{"formula": "Ta4WMo", "sg": "P4/mmm", "xc": "DFT (LDA)", "DOS within ~0.2 eV of EF [states/eV per atom]": 0.970}
{"formula": "CsNaSe", "sg": "P-6m2", "case": "on the lattice of CsNaS", "xc": "vdW-DF-cx", "calculated smallest valence-to-conduction band gap at the same k-point [eV]": 2.002}
{"formula": "SiSn", "sg": "R-3m", "xc": "DFT-r2SCAN", "lowest zone-centre optic mode frequency (negative when imaginary) [cm^-1]": 47.72}
{"formula": "HfTi3Zn2", "sg": "P4mm", "xc": "DFT-PBEsol", "ΔEf [eV/atom]": -0.16}
{"formula": "thortveitite-type indium pyrosilicate", "case": "-1.6% uniaxial strain along [010]", "xc": "DFT-PBEsol", "calculated smallest valence-to-conduction band gap at the same k-point [eV]": 2.941}
{"formula": "Hf2GaC", "sg": "P63/mmc", "xc": "DFT-HSE06", "remark": "without LO-TO splitting", "top zone-centre optical mode [cm^-1]": 615}
{"formula": "LaFe2Si", "sg": "R-3m", "xc": "PBEsol+DMFT", "largest local d moment surviving at long times in the paramagnet [μ_B]": 1.166, "max. d-shell μ_inst [μ_B]": 2.025, "m*/m_band": 2.859}
{"formula": "BaSrCa2Li", "sg": "P4/mmm", "xc": "PET-OMat-S (machine-learned potential)", "C44 [GPa]": 5.75, "Voigt-Reuss-Hill Poisson ratio ν_VRH": 0.275, "longitudinal wave speed cL in a polycrystal [km/s]": 3.153, "polycrystalline transverse sound velocity [km/s]": 1.757, "Debye temperature from elastic wave velocities [K]": 161.4}
{"formula": "In4AlAs2Sb3", "sg": "Cm", "xc": "DFT-HSE06", "hole effective mass (harmonic mean over directions) [m_0]": 0.081}
{"formula": "AlBNP", "sg": "Pmm2", "case": "-1.2% uniaxial strain along [001]", "xc": "DFT-r2SCAN", "average volume per atom [A^3/atom]": 11.1}
{"formula": "Cs2PtF4Cl2", "sg": "I4/mmm", "case": "+2% uniaxial strain along [001]", "xc": "r²SCAN+SOC", "average volume per atom [A^3/atom]": 23.3}
{"formula": "HfZr2AlC4", "sg": "Pmmm", "xc": "DFT-HSE06", "remark": "doubtful: it includes the strain energy of another functional's geometry", "ΔEf [eV/atom]": -0.49}
{"formula": "K2In2SiGe3O12", "sg": "P1", "xc": "DFT-PBEsol", "polycrystalline transverse sound velocity [km/s]": 3.156, "Debye temperature from elastic wave velocities [K]": 443.7}
{"formula": "Sr2CaSe3", "sg": "P-3m1", "xc": "DFT (LDA)", "average volume per atom [A^3/atom]": 27.3}
{"formula": "Mn3Si4", "sg": "I4/mmm", "xc": "r²SCAN-L", "DOS within ~0.2 eV of EF [states/eV per atom]": 0.685}
{"formula": "TiSn2Se6", "sg": "R-3", "xc": "PBEsol+DMFT", "largest local d moment surviving at long times in the paramagnet [μ_B]": 0.107, "max. d-shell μ_inst [μ_B]": 1.433, "m*/m_band": 1.058}
{"formula": "AlGa3TeSe2S", "sg": "Pm", "xc": "r²SCAN+D3(BJ)", "avg. distance from Ga to its 4 NNs [angstrom]": 2.467, "avg. distance from Al to its 4 NNs [angstrom]": 2.493}
{"formula": "Sc2Ag2AlIn", "sg": "Pm", "xc": "DFT-r2SCAN", "average volume per atom [A^3/atom]": 19.8}
{"formula": "antiperovskite Mg3NSb", "xc": "DFT-r2SCAN", "lowest zone-centre optic mode frequency (negative when imaginary) [cm^-1]": 155.7, "mean phonon thermal conductivity κph at a temperature of 300 K [W/mK]": 9.043, "average lattice thermal conductivity of the isotopically pure crystal at 300 K [W/mK]": 9.293}
{"formula": "LaScO3", "sg": "R-3", "measured": "LaScO3 (Pnma): volume = 13.31 Å³/atom (diffraction)", "xc": "DFT-HSE06", "average volume per atom [A^3/atom]": 14.3}
{"formula": "In4P2AsSb", "sg": "P-4m2", "xc": "DFT-r2SCAN", "average volume per atom [A^3/atom]": 28.6}
{"formula": "Al2B2P3As", "sg": "P3m1", "case": "+1.5% shear strain between [0001] and [11-20]", "xc": "DFT (LDA)", "DOS within ~0.2 eV of EF [states/eV per atom]": 0.078, "elastic strain energy [meV atom⁻¹]": 0.489, "τ [GPa]": 0.656}
{"formula": "B8 aluminium arsenide", "case": "+1.2% biaxial strain in the (0001) plane", "measured": "unstrained AlAs (F-43m): density = 3.7 g/cm³", "xc": "DFT-r2SCAN", "unit-cell edge length a [angstrom]": 3.806, "lattice parameter c [angstrom]": 5.863, "D_calc [g/cm^3]": 4.601, "mean NN distance [angstrom]": 2.641, "minimum first-shell distance around Al [angstrom]": 2.641, "longest Al–neighbour distance in the first coordination sphere [angstrom]": 2.641}
{"formula": "BeHg3TeS3", "sg": "R3m", "case": "-0.8% uniaxial strain along [1-100]", "xc": "DFT-HSE06", "mean lateral strain ε_lat [%]": 0.254}